monoclinic AgInMgSe3 [Cm] by MACE-MPA-0 (machine-learned potential) → G_Hill 13.06 GPa, Hill Young's modulus E_H 35.48 GPa, polycrystalline Poisson's ratio ν (Hill average) 0.358, polycrystalline P-wave velocity 3.539 km/s, polycrystalline shear wave velocity 1.665 km/s, elastic Debye temperature θ_D 182.8 K
trigonal ordered In0.25Ga0.75Te0.75S0.25 [P3m1], under an applied pressure of 2 GPa by PBEsol+D3 → calculated E_g 0.21 eV
paraelectric barium monoaluminate, [1-100] axis strained uniaxially by -0.75% by PET-MAD-S 1.6+D3(BJ) (machine-learned potential) → energy difference ΔE with respect to the unstrained lattice 0.292 meV per atom, uniaxial tensile stress (negative in compression) -0.857 GPa
monoclinic CrLa2MoO8 [C2] by HSE06 (remark: doubtful) → calculated E_g 2.41 eV
TiNbPtAl5 [Pmm2] by PBEsol (remark: without LO-TO splitting) → maximum zone-center phonon frequency (no LO-TO splitting) 377 1/cm
orthorhombic RhZr [Cmcm] by HSE06 → calculated E_g 0.00 eV [experiment: RhZr (phase not stated): band gap = 0 eV (a metal, no gap)]
rhombohedral vanadium disulfide (VS2) [R-3m], biaxial ε_∥ = +0.8%, (0001) plane by rVV10 (remark: without LO-TO splitting) → maximum zone-center phonon frequency (no LO-TO splitting) 399 1/cm [experiment: unstrained VS2 (P-3m1): highest zone-centre phonon = 390 cm⁻¹ (powder, 5 K, far-infrared absorption in a CsI pellet)]
tetragonal AuTa3Zn2 [P4/mmm] by SCAN (remark: doubtful: it includes the strain energy of another functional's geometry) → formation energy from the elements -0.10 eV/atom